DFT results

| formula | space group | case | method | result | experimental value |
|---|---|---|---|---|---|
| tetragonal CuIn | P4/mmm | initial structure: P4/mmm | r²SCAN | volume 17.0 A^3/atom | - |
| monoclinic Mg2CdZn3O6 | Cm | ε_[001] = -0.75%, uniaxial | r2SCAN+D3(BJ) | theoretical lowest direct band-gap energy E_dir 1.630 eV | - |
| trigonal ordered W0.5Mo0.5S1.5Te0.5 | P3m1 | (0001) in-plane biaxial strain of +3% | PET-OMat-S+D3(BJ) (machine-learned potential) | volume 19.8 A^3/atom | - |
| SnCdS2 | P4/mmm | - | vdW-DF-C09 | density of states within about 0.2 eV of the Fermi energy 0.177 states/eV per atom | - |
| CdHgTe2 | P4/mmm | - | PBEsol+D3(BJ) | density of states within about 0.2 eV of the Fermi energy 0.482 states/eV per atom; average Fermi velocity 6.969 10⁵ m/s | - |
| monoclinic Ca4GeN4 | P2_1/c | (010) in-plane biaxial strain of -1.5% | r2SCAN+D3(BJ)-ATM | effective mass of electrons 0.39 m0 | - |
| YScO3 | P3m1 | - | HSEsol | theoretical lowest direct band-gap energy E_dir 5.707 eV | - |
| GeO2 | P6422 | - | r²SCAN | volume 16.3 A^3/atom | GeO2 (P42/mnm): volume 9.23 Å³/atom (diffraction) |